Compound  Space group  System  expt.  Theory  Remark  Result
zinc-blende cadmium selenide  -  -  density = 5.74 g/cm³ (zincblende, 300 K), a = 6.05 Å (β (cubic))  PBEsol  -  mass density 5.673 g/cm³; avg. NN distance r_NN 2.630 Å; unit-cell parameter a 6.074 Å; smallest separation between any cadmium atom and another atom 2.630 Å
sodium chloride  -  -  density = 2.18 g/cm³ (rock salt, 298 K, approximate), a = 5.64 Å (halite)  r²SCAN  -  mass density 2.218 g/cm³; avg. NN distance r_NN 2.797 Å; unit-cell parameter a 5.593 Å; average Na-site bond length (6 nearest neighbors) 2.797 Å
rhombohedral ZrMoCSi  #160  -  -  r²SCAN  -  mass density 6.486 g/cm³; avg. NN distance r_NN 2.302 Å; unit-cell parameter a 3.267 Å; lattice constant c 18.88 Å; average Zr-site bond length (3 nearest neighbors) 2.283 Å
CSi2O6  C2  -  -  LDA  -  mass density 3.013 g/cm³; avg. NN distance r_NN 1.479 Å; unit-cell parameter a 7.472 Å; length of lattice vector b 4.803 Å; lattice constant c 5.043 Å; lattice parameter β (conventional cell) 91.26 °
tetragonal Mg4SSeTe2  #99  -  -  PBE  -  mass density 4.133 g/cm³; avg. NN distance r_NN 2.663 Å
orthorhombic HgTiO2Cl2  #25  -  -  PBE+D3(BJ)  -  mass density 5.266 g/cm³; avg. NN distance r_NN 2.178 Å; unit-cell parameter a 3.391 Å; length of lattice vector b 3.731 Å; lattice constant c 8.756 Å; average Hg-site bond length (6 nearest neighbors) 2.562 Å
CsCl-type PdIn  -  -1.5% [001] uniaxial strain  -  PBEsol  -  mass density 10.73 g/cm³; avg. NN distance r_NN 2.812 Å; min. Pd–1NN distance 2.812 Å; longest Pd–X distance (X = first-shell neighbor) 2.812 Å; mean transverse normal strain 0.676 %
InBN2  P3m1  -  -  r²SCAN  -  mass density 6.039 g/cm³; avg. NN distance r_NN 1.705 Å; unit-cell parameter a 3.068 Å; lattice constant c 5.181 Å; average In-site bond length (4 nearest neighbors) 2.080 Å
monoclinic FePb2TaO6  #12  -  -  r²SCAN  -  mass density 9.702 g/cm³; avg. NN distance r_NN 2.119 Å; unit-cell parameter a 9.778 Å; length of lattice vector b 5.655 Å; lattice constant c 5.684 Å; lattice parameter β (conventional cell) 125.5 °
monoclinic Sn3Pb5Se7Te  #6  -  -  rev-vdW-DF2  -  mass density 7.339 g/cm³; avg. NN distance r_NN 2.986 Å; unit-cell parameter a 8.698 Å; length of lattice vector b 4.346 Å; lattice constant c 12.40 Å; lattice parameter β (conventional cell) 90.01 °
monoclinic ordered Sc0.5Al0.5N  #12  -  -  PBE  -  mass density 4.106 g/cm³; avg. NN distance r_NN 2.107 Å; unit-cell parameter a 10.12 Å; length of lattice vector b 3.048 Å; lattice constant c 5.317 Å; lattice parameter β (conventional cell) 99.46 °
orthorhombic RuBi2  #58  -  -  r²SCAN  -  mass density 11.91 g/cm³; avg. NN distance r_NN 2.732 Å; unit-cell parameter a 6.221 Å; length of lattice vector b 6.968 Å; lattice constant c 3.338 Å; average Bi-site bond length (6 nearest neighbors) 3.001 Å
tetragonal Ca2ScTaO6  #123  -  -  LDA  -  mass density 5.342 g/cm³; avg. NN distance r_NN 2.086 Å; unit-cell parameter a 3.955 Å; lattice constant c 7.992 Å; average Ca-site bond length (12 nearest neighbors) 2.823 Å
hexagonal Ru3AgS3  #176  -  -  LDA  -  mass density 7.875 g/cm³; avg. NN distance r_NN 2.421 Å; unit-cell parameter a 7.579 Å; lattice constant c 4.300 Å; average Ru-site bond length (11 nearest neighbors) 2.590 Å
zinc-blende CdS  F-43m  -  density = 4.82 g/cm³ (cubic), a = 5.832 Å (cubic, 300 K)  PBE  -  mass density 4.609 g/cm³; avg. NN distance r_NN 2.566 Å; unit-cell parameter a 5.927 Å; smallest separation between any cadmium atom and another atom 2.566 Å
tetragonal Sc2Al3GaN6  #99  -  -  PBE  -  mass density 4.559 g/cm³; avg. NN distance r_NN 2.059 Å; unit-cell parameter a 3.045 Å; lattice constant c 12.76 Å; average Al-site bond length (6 nearest neighbors) 2.121 Å
cubic PdFe  #221  -  -  PBEsol  not the ground state  mass density 9.922 g/cm³; avg. NN distance r_NN 2.603 Å; unit-cell parameter a 3.006 Å; average Pd-site bond length (8 nearest neighbors) 2.603 Å
rhombohedral ZrSi2N4  #160  -  -  PBEsol  -  mass density 4.654 g/cm³; avg. NN distance r_NN 1.858 Å; unit-cell parameter a 5.724 Å; lattice constant c 15.35 Å; average distance from the Zr site to the atoms in its nearest-neighbour shell 2.110 Å
tetragonal CdHgNi4O8  #119  -  -  PBE  -  mass density 7.016 g/cm³; avg. NN distance r_NN 1.984 Å; unit-cell parameter a 5.953 Å; lattice constant c 9.025 Å; average Hg-site bond length (4 nearest neighbors) 2.210 Å
monoclinic GdGa2AlO6  #8  -  -  PBEsol  -  mass density 5.871 g/cm³; avg. NN distance r_NN 1.872 Å; unit-cell parameter a 12.63 Å; length of lattice vector b 3.194 Å; lattice constant c 6.017 Å; lattice parameter β (conventional cell) 102.0 °
monoclinic Ti5Nb2N7  #12  ordered C2/m structure with 33% unlike-atom pairs  -  PBE  -  mass density 6.238 g/cm³; avg. NN distance r_NN 2.125 Å; unit-cell parameter a 10.06 Å; length of lattice vector b 3.034 Å; lattice constant c 9.161 Å; lattice parameter β (conventional cell) 95.32 °
Pt8GeSi7  Pm  -  -  r²SCAN  -  mass density 12.43 g/cm³; avg. NN distance r_NN 2.423 Å; unit-cell parameter a 5.643 Å; length of lattice vector b 3.614 Å; lattice constant c 11.98 Å; lattice parameter β (conventional cell) 90.05 °
HfSi7C8  Pm  -  -  r²SCAN  -  mass density 4.449 g/cm³; avg. NN distance r_NN 1.896 Å; unit-cell parameter a 5.428 Å; length of lattice vector b 3.131 Å; lattice constant c 10.35 Å; lattice parameter β (conventional cell) 90.06 °
B2 GaRu  -  -  a = 3.01 Å (diffraction)  PBEsol  -  mass density 10.57 g/cm³; avg. NN distance r_NN 2.593 Å; unit-cell parameter a 2.994 Å; average Ga-site bond length (8 nearest neighbors) 2.593 Å